First-principles data

Compound  Symmetry  Case  Method  Result  experimental value
SrMgAu2Sn2  P-3m1  -  SevenNet-0 (machine-learned potential)  E_f -0.56 eV atom⁻¹  -
Au5Sn  No. 155  +0.75% uniaxial deformation along [0001]  r2SCAN meta-GGA  a-axis lattice constant 5.116 Å; lattice constant c 14.63 Å; D_calc 16.58 g cm⁻³; average distance from each atom to its closest neighbor 2.930 Å; minimum first-shell distance around Sn 2.954 Å; longest Sn bond length in the first coordination shell 2.982 Å  unstrained Au5Sn (ζ', hcp, R32): density = 17.08 g/cm³; unstrained Au5Sn (R32): a = 5.092, c = 14.333 Å (diffraction)